Calculated properties

According to GFN1-xTB (tight binding), Al₃PAs₂ (P3m1) (at 1 gigapascals) has a mean atomic volume of 21.2 Å3/atom.
According to GGA-PBE, YAl₂Ge₂ (P3̄m1) has a mean atomic volume of 21.0 Å3/atom. When it is measured, the volume is 20.52 Å³/atom (diffraction).
At the LDA level, hexagonal nickel antimonide shows a mean atomic volume of 16.5 Å3/atom. In the lab, NiSb (P63/mmc) shows a volume of 17.28 Å³/atom (diffraction).
At the PET-OMat-S (machine-learned potential) level, fcc nickel shows a mean atomic volume of 10.8 Å3/atom. Experiment gives Ni (Fm-3m) a volume of 10.94 Å³/atom (diffraction).
At the GGA-PBEsol level, B₂AlAs₃ (P3m1) shows a mean atomic volume of 16.3 Å3/atom.
At the EAM (force field) level, Co₂PdNi (Cmmm) shows a mean atomic volume of 12.2 Å3/atom.
At the rev-vdW-DF2 level, Ge₂InGaS₅ (P3m1) shows a mean atomic volume of 20.4 Å3/atom.
According to r²SCAN, Th2BiO2I (P4mm) (remark: doubtful: it relaxed to a cell whose proportions differ from the given one's by over 8%) has a mean atomic volume of 25.6 Å3/atom.
At the MACE-MPA-0 (machine-learned potential) level, MnPtSn (P42/mmc) shows a mean atomic volume of 20.6 Å3/atom. In the lab, MnPtSn (F-43m) shows a volume of 20.47 Å³/atom (diffraction).
According to GGA-PBE, MgVPCl (P4/mmm) has a mean atomic volume of 17.7 Å3/atom.
According to r²SCAN, In₅Al₂N₅Sb₂ (R3m) has a mean atomic volume of 18.7 Å3/atom.
At the GGA-PBE level, ordered Zr₀.₂₅Ti₀.₇₅Si (Pmm2) (at 15 gigapascals) shows a mean atomic volume of 14.0 Å3/atom.
At the PET-OMat-S (machine-learned potential) level, PdHg₂Zn (Pmm2) ((001)-plane biaxial strain: -1.5%) shows a mean atomic volume of 18.8 Å3/atom.
According to GGA-PBEsol, Pt2Ni2GeSi3 (Pm) has a mean atomic volume of 13.7 Å3/atom.
At the PET-OMat-S (machine-learned potential) level, sulfur (P3₁21) shows a mean atomic volume of 34.5 Å3/atom. When S (Fddd) is measured, the volume is 25.76 Å³/atom (298 K, diffraction).
According to LDA, CaGeH₄ (P6̄m2) has a mean atomic volume of 8.9 Å3/atom.